We ran rev-vdW-DF2 on α-lead monoxide (#129) (+2.25% (001) biaxial strain) and found that its cell volume per atom is 20.6 Å³ per atom. Experiment gives unstrained PbO (P4/nmm) a volume of 19.68 Å³/atom (77 K, diffraction).